α-NaVO3 (space group C2/c), (001) surface, 8.3 Å film by PBEsol => ionization potential 6.93 eV
tetragonal ordered Na₀.₅K₀.₅H (space group #123) by PBEsol => bulk modulus 19 GPa
rhombohedral ordered YSc₀.₅Ga₀.₅N₂(112̄0) (space group #160), t_film = 8.2 Å by PBE (remark: doubtful: it includes the strain energy of another functional's geometry) => surface energy 1.87 J/m²
orthorhombic KNaTe (space group #62), neutral Kᵢ, 24-atom supercell, referenced to the pure elements by PBE => formation energy 2.05 eV
trigonal In₆PSb₅(101̄0) (space group #164), t_film = 7.3 Å by r2SCAN => theoretical band gap 0.00 eV
tetragonal hafnium oxide(100) (space group #137), t_film = 3.6 Å by PBEsol => distance between the film's outermost nuclei 1.896 Å
tetragonal ordered Sn₀.₅Si₀.₅O₂(100) (space group #113), t_film = 9.1 Å by HSE06@PBE => ionization potential 8.78 eV
sillimanite (Al₂SiO₅), neutral V_Al (4-fold site), 32-atom host supercell by r2SCAN => net spin moment of the cell 3 μB
cubic ThNi₂ (space group #227) by r2SCAN => lattice constant a 7.283 Å
rhombohedral ordered In₀.₅Ga₀.₅Se₀.₅Te₀.₅ (space group #160), free-standing 2D crystal, 2-layer stack by r2SCAN+rVV10 (remark: doubtful) => ionization potential 5.10 eV
orthorhombic GaB₂N₃(100) (space group #44), t_film = 8.2 Å by PET-OMat-S (machine-learned potential) => surface energy 1.41 J/m²
tetragonal MoGeSi (space group #107) by PBE => volume 14.5 Å³ per atom
aluminum antimonide by SevenNet-l3i5 (machine-learned potential) => volume 30.3 Å³ per atom [measured: volume = 28.86 Å³/atom (diffraction)]
trigonal PdAuCuSn₂(112̄0) (space group #156), t_film = 6.7 Å by r2SCAN => mean distance to the nearest neighbour 2.640 Å, distance between the film's outermost nuclei 4.954 Å, shortest distance between two atoms 2.587 Å
hexagonal BiTeF (space group #186) by LDA => theoretical widest gap near the Fermi level 0.928 eV, theoretical gap between filled and empty levels 0.928 eV
α-quartz SiO2 (space group P3221) by PBEsol => volume 12.8 Å³ per atom [measured: volume = 12.56 Å³/atom (298 K, diffraction)]